First-principles data

cubic barium chloride / r2SCAN+rVV10 / volume: 32.3 Å³/atom [experiment: volume 32.95 Å³/atom (diffraction)]
tetragonal ZnSO₄ (zinc sulfate) (I4̄) / r2SCAN+rVV10 / volume: 14.2 Å³/atom [experiment: ZnSO4 (Pnma): volume 11.55 Å³/atom (diffraction)]
tetragonal TaSi₂ (tantalum disilicide) (I4/mmm) / r2SCAN+rVV10 / volume: 14.4 Å³/atom [experiment: TaSi2 (P6422): volume 14.47 Å³/atom (diffraction)]
trigonal Th₂N₂S (P3̄m1) / DFT (r2SCAN) / volume: 19.4 Å³/atom
orthorhombic LiCoTiO₄ (Imma) / r2SCAN+rVV10 / volume: 9.6 Å³/atom
tetragonal NaCaP (P4/nmm) / DFT (r2SCAN) / volume: 22.9 Å³/atom
tetragonal BaCdSbP (I4/mmm) / r2SCAN+rVV10 / volume: 28.1 Å³/atom
triclinic VWO₅(OH) (P1) / DFT (r2SCAN) / volume: 11.3 Å³/atom
β-AuSe (C2/m) / rev-vdW-DF2 / volume: 23.4 Å³/atom [experiment: volume 23.02 Å³/atom (diffraction)]
hexagonal Na₂O₂ (sodium peroxide) (P6̄2m) / hybrid DFT (HSE06) / volume: 12.3 Å³/atom [experiment: volume 12.48 Å³/atom (diffraction)]
orthorhombic CsTh₂S₆ (Immm) / r2SCAN+rVV10 / volume: 27.1 Å³/atom
triclinic ordered PdI₀.₅Cl₁.₅ (P1) / r2SCAN+rVV10 / volume: 24.6 Å³/atom